Cl6GeSnTl2 (space group #6); LDA (remark: doubtful); me*: 0.57 m_e
magnesium tin nitride (space group #187); WC (remark: doubtful: it includes the strain energy of another functional's geometry); formation energy per atom: -0.5 eV/atom
B8N7P (space group Cm), +0.8% uniaxial strain along [100]; PBE; elastic strain energy: 0.926 meV/atom; uniaxial stress (+ tensile, − compressive): 5.933 GPa
GeHf2O8Zr (space group #12); HSE06@PBE; theoretical lowest direct band-gap energy E_dir: 3.506 eV
alpha-elemental tin (space group #227); PBEsol; mean atomic volume: 35 Å³/atom; vs observed: volume 34.19 Å³/atom (diffraction)
COV2 (space group #166), external pressure of 1.5 GPa; LDA; mean atomic volume: 9 Å³/atom
Ba2O6TiZr (space group #38), +2% (100) biaxial strain; PBE (remark: doubtful); shortest Ba–neighbor distance in the first coordination shell: 2.815 Å
N2VW (space group #44), +2% (010) biaxial strain; PBEsol; DOS within ~0.2 eV of EF: 0.529 states/eV per atom; mean magnitude of the group velocity on the Fermi surface: 3.685 10⁵ m/s; elastic strain energy: 17.39 meV/atom; average in-plane normal stress (+ tensile, − compressive): 14.61 GPa
MnOSZn (space group #156), ε = -2.25% along [0001], all other strain components zero; PBE; maximum local spin moment: 4.415 μB; elastic strain energy: 3.794 meV/atom; uniaxial stress (+ tensile, − compressive): -3.055 GPa
PSN (space group #38), ε = +1.5% along [100], all other strain components zero; PBEsol; average nearest-neighbor distance ⟨dNN⟩: 2.034 Å; shortest Nb–neighbor distance in the first coordination shell: 1.863 Å; longest Nb–X distance (X = first-shell neighbor): 1.970 Å
magnesium monosulfide (space group #186); r2SCAN; lowest zone-centre optic mode frequency (negative when imaginary): 65.42 1/cm; mean high-frequency relative permittivity: 3.760; zero-frequency electronic refractive index (directional average): 1.939; optical anisotropy Δn (ne − no): 0.011; vs observed: MgS (Fm-3m): refractive index 2.271 (at 589 nm, 298 K); MgS (rock salt, Fm-3m): electronic permittivity 5.1
BaAs2 (space group P6/mmm); LAK; DOS within ~0.2 eV of EF: 0.470 states/eV per atom
spinel Cr2CuSe4, uniaxially strained by +0.8% along [001]; CHGNet 0.3.0 (machine-learned potential); elastic strain energy: 0.102 meV/atom; uniaxial stress (+ tensile, − compressive): 0.204 GPa
cubic lanthanum aluminium oxide, uniaxially strained by +1% along [110]; PBE; elastic strain energy: 1.090 meV/atom; uniaxial stress (+ tensile, − compressive): 3.175 GPa
CoLaS3 (space group #160), external pressure of 4.5 GPa; PBE; unit cell dimension a: 6.292 Å; unit-cell parameter c: 7.718 Å; ρ: 5.536 g/cm3; average nearest-neighbor distance ⟨dNN⟩: 2.334 Å; mean bond length between the Co site and its 6 nearest neighbours: 2.257 Å
silver aluminium oxide (space group #160); HSE06@PBE; theoretical lowest direct band-gap energy E_dir: 3.007 eV
hafnium(IV) oxide (space group #141), in the TiO2 lattice; PBEsol; total (electronic + ionic) dielectric constant: 15; vs observed: HfO2 (phase not stated): static permittivity 25 (gate dielectric)
rocksalt aluminium nitride, -4.5% (110) biaxial strain; HSE06; theoretical energy gap: 4.9 eV; vs observed: unstrained AlN (wurtzite, P63mc): band gap 6.2 eV (300 K, direct)
In2GaAlN4 (space group I-4), -1.5% biaxial strain in the (001) plane; GFN1-xTB (tight binding); mean atomic volume: 14 Å³/atom
SiGe (space group Cm), -1.6% biaxial strain in the (010) plane; PBE; unit cell dimension a: 12.95 Å; b-axis lattice constant: 4.000 Å; unit-cell parameter c: 5.521 Å; ρ: 3.879 g/cm3; average nearest-neighbor distance ⟨dNN⟩: 2.379 Å; shortest Si–neighbor distance in the first coordination shell: 2.342 Å
Fe3Mo3Si6Zr (space group #35), external pressure of 20 GPa; PBE (remark: not the ground state); unit cell dimension a: 4.952 Å; b-axis lattice constant: 8.723 Å; unit-cell parameter c: 7.909 Å; ρ: 6.952 g/cm3; average nearest-neighbor distance ⟨dNN⟩: 2.435 Å; shortest Fe–neighbor distance in the first coordination shell: 2.387 Å
MgNi2Si (space group #194); revTPSS; DOS within ~0.2 eV of EF: 0.534 states/eV per atom
Li2NbO6Ta (space group #146), external pressure of 8 GPa; r2SCAN; total (electronic + ionic) dielectric constant: 33
ordered W0.5Mo0.5S2 (space group #160), +1.2% (0001) biaxial strain; PBE+D3(BJ); unit cell dimension a: 3.193 Å; unit-cell parameter c: 35.85 Å; ρ: 6.423 g/cm3; average nearest-neighbor distance ⟨dNN⟩: 2.411 Å; shortest S–neighbor distance in the first coordination shell: 2.407 Å; longest S–X distance (X = first-shell neighbor): 2.415 Å
HfO5W (space group #8), +1% (100) biaxial strain; PBEsol; elastic strain energy: 2.241 meV/atom; average in-plane normal stress (+ tensile, − compressive): 2.746 GPa
ReSSe (space group #186); PBE+D3(BJ); D(EF): 0.760 states/eV per atom; Voigt–Reuss–Hill shear modulus: 33.71 GPa; Young's modulus E in the Hill approximation: 84.13 GPa; elastic constant C11: 143.6 GPa; elastic constant C12: 10.21 GPa; elastic constant C13: 36.59 GPa
NbW2Mo3 (space group Cmm2), +3% biaxial strain in the (010) plane; r2SCAN; mean atomic volume: 17 Å³/atom
AlN4Sc2Y (space group #123); PBE; Voigt–Reuss–Hill shear modulus: 134.2 GPa; Young's modulus E in the Hill approximation: 322.0 GPa; elastic constant C11: 354.6 GPa; elastic constant C12: 57.05 GPa; elastic constant C13: 106.7 GPa
BrMoS (space group #216); PBE; unit cell dimension a: 10.07 Å; ρ: 5.410 g/cm3; average nearest-neighbor distance ⟨dNN⟩: 2.496 Å
rhombohedral BiFeO3 (space group R3c), at 3 GPa; PBE; change in cell volume: -2.890 %
magnesium titanium trioxide (space group #99); GW (G0W0@PBE); theoretical lowest direct band-gap energy E_dir: 5.083 eV; vs observed: MgTiO3 (geikielite, R-3): band gap 3.7 eV
NaGeNO (space group Pca21), +4.5% shear strain between [001] and [010]; PET-MAD-S 1.6 (machine-learned potential); elastic strain energy: 3.550 meV/atom; shearing stress: 1.963 GPa